Calculated properties

## Ce3Ni2B2N3 (I4/mmm), -1% biaxial strain in the (001) plane
DFT-PBEsol results
volume: 12 Å³ per atom
experiment: unstrained Ce3Ni2B2N3 (I4/mmm): volume 13.01 Å³/atom (diffraction)

## Sc-Mn-Ga compound ScMnGa (#129)
DFT (r2SCAN) results
remark: doubtful
energy of formation: -0.5 eV per atom

## Al5InP2As4 (P3m1)
WC results
mean electron mass: 0.32 electron masses

## Cu-Pb compound Cu8Pb (#139)
SevenNet-0 (machine-learned potential) results
elastic constant C44: 29.99 GPa
Poisson's ratio (Hill average): 0.418

## CoNi3 (P-6m2), +1.5% biaxial strain in the (0001) plane
DFT-PBEsol results
remark: doubtful: the average over energy may be far from the value at the Fermi level itself, and can even change the other way
density of states within about 0.2 eV of the Fermi level: 1.442 states/eV per atom

## CuC2N3 (Pnma), at 12 GPa
r²SCAN0 results
theoretical smallest direct gap: 4.336 eV

## GeHfS2Te2 (#164)
rev-vdW-DF2 results
volume: 24 Å³ per atom

## Mn-Sn compound MnSn6 (#63)
PBEsol+DMFT results
theoretical band gap: 0.0 eV

## Zr-Ta-Mn compound Zr2TaMn3 (#123)
PBEsol+SOC results
density of states within about 0.2 eV of the Fermi level: 0.992 states/eV per atom
largest spin moment on one atom: 0.002 μB

## V4CoSe8 (C2/m), on the lattice of Ti4CoSe8
DFT (r2SCAN) results
mean distance to the nearest neighbour: 2.458 Å
mean distance from the V site to its 6 nearest neighbours: 2.550 Å

## Ta3Cu2 (I4/mmm)
MACE-MPA-0 (machine-learned potential) results
bulk modulus: 202 GPa

## Zr-Ti-Mo-Zn compound ZrTi2MoZn2 (#65), under uniaxial strain of +3% in the [001] direction
HSE12s results
theoretical band gap: 0.0 eV

## yttrium tantalum oxide (Y3TaO7) (#63)
r²SCAN-L results
remark: doubtful: it includes the strain energy of another functional's geometry
energy of formation: -3.6 eV per atom

## YScCu2O4 (P-3m1), -2.4% biaxial strain in the (0001) plane
hybrid DFT (HSE06) results
theoretical band gap: 4.0 eV

## Sc3As2Se (#164)
MVS results
density of states within about 0.2 eV of the Fermi level: 0.277 states/eV per atom

## CuNiPdY3Si3 (#174)
r²SCAN+rVV10 results
volume: 17 Å³ per atom

## GaKGeO4 (#82)
DFT-PBEsol results
elastic constant C33: 47.56 GPa
elastic constant C44: 19.85 GPa
Poisson's ratio (Hill average): 0.289
longitudinal speed of sound in a polycrystal: 4.546 km/s
transverse speed of sound in a polycrystal: 2.475 km/s
elastic Debye temperature: 326.7 K

## magnesium copper oxide (Mg3Cu2O5) (#71)
RPA@r²SCAN results
energy of formation: -1.8 eV per atom

## VPd3 (P63/mmc)
MACE-MPA-0 (machine-learned potential) results
volume: 15 Å³ per atom
experiment: VPd3 (I4/mmm): volume 14.34 Å³/atom (diffraction)

## ordered GeS0.5Te1.5 (#164)
SOGGA results
density of states within about 0.4 eV of the Fermi level: 0.536 states/eV per atom

## AuCu3-type Al3U, [001] axis strained by +2.25%, remaining dimensions unchanged
TM results
remark: not the ground state
density of states within about 0.2 eV of the Fermi level: 0.964 states/eV per atom
spin polarisation near the Fermi level: 53.49 %
largest spin moment on one atom: 2.101 μB
energy relative to the unstrained cell: 4.278 meV/atom
uniaxial stress, positive in tension: 3.378 GPa

## cerium bismuth telluride (CeBiTe) (#129), -4.5% equibiaxial strain in (100)
r²SCAN+SOC results
remark: doubtful: the cells may be in different spin or electronic states, so their differences needn't come from the stated change
density of states within about 0.2 eV of the Fermi level: 1.766 states/eV per atom
largest spin moment on one atom: 0.786 μB
largest orbital moment on one atom, in size: 0.446 μB

## Lu-Au compound LuAu2 (#191)
hybrid DFT (HSE06) results
theoretical band gap: 0.0 eV

## nickel gallium carbide (Ni3GaC) (#221)
SOGGA results
bulk modulus: 229 GPa

## Zn2Si2PSb2As (P1), P1 order with 50% unlike pairs
DFT (r2SCAN) results
energy of formation: -0.1 eV per atom

## calcium manganese phosphide (CaMn2P2) (#139)
DFT (LDA) results
density of states within about 0.2 eV of the Fermi level: 0.785 states/eV per atom
spin polarisation near the Fermi level: -27.46 %
largest spin moment on one atom: 0.884 μB
experiment: CaMn2P2 (P-3m1): ordered moment 4.2 μB (single crystal, for Mn, 6 K, single-crystal neutron diffraction)

## Zr2V2PtSe10 (P3m1)
r²SCAN+rVV10 results
net moment: 0.2 μB per atom

## rubidium potassium cesium phosphide (RbKCsP) (#186)
hybrid DFT (HSE06) results
energy of formation: -0.1 eV per atom

## ordered YAs0.5Sb0.5 (#166)
SevenNet-l3i5 (machine-learned potential) results
remark: without LO-TO splitting
top optical phonon: 159 cm⁻¹

## Pb4MgSSe4 (#87)
hybrid DFT (HSE06) results
mean electron mass: 0.21 electron masses

## Y-Sn compound YSn2 (#63), +2.4% biaxial strain parallel to (001), zero out-of-plane strain
DFT (r2SCAN) results
density of states within about 0.2 eV of the Fermi level: 0.450 states/eV per atom
energy relative to the unstrained cell: 12.17 meV/atom
mean in-plane stress, positive in tension: 2.927 GPa

## Cd2Pb3S3Te2 (#160), under uniaxial strain of +1.5% in the [1-100] direction
DFT-PBEsol results
volume: 26 Å³ per atom